HSE predicts that ordered Zn1.5Hg0.5WO4 (P1, triclinic) (uniaxial strain ∥ [001]: -2.4%) has a computed band gap of 1.89 eV.

HSE gives ordered Al0.5Ga0.5N (Pmc21, orthorhombic) a computed band gap of 4.38 eV.

HSE predicts that SnGe6C (Cm, monoclinic) has a computed band gap of 0.00 eV.

HISS predicts that Ag3SO4F (P-43m, cubic) has a computed band gap of 3.55 eV.

GGA-PBEsol gives Fe3As2 (P-3m1, trigonal) a computed band gap of 0.00 eV.

HSE gives NiS2 (Pa-3, cubic) (using the AgS2 cell parameters) a computed band gap of 1.55 eV. Measurements on unstrained NiS2 (cubic pyrite, Pa-3) find a band gap of 0.3 eV (300 K, optical studies).

HSE gives V2BaO6 (Pbam, orthorhombic) a computed band gap of 3.53 eV.

HSE gives CuLaS2 (R-3m, rhombohedral) a computed band gap of 3.36 eV.

WC gives CaBa2O3 (Immm, orthorhombic) a computed band gap of 1.97 eV.

HSE gives Pb2CdSe3 (P-3m1, trigonal) (using the MgPb2Se3 cell parameters) a computed band gap of 0.77 eV.

HSE gives Y2SrF8 (C2/m, monoclinic) a computed band gap of 9.41 eV.

DFT-LDA predicts that Ti6Al2P (P-62m) has a computed band gap of 0.00 eV.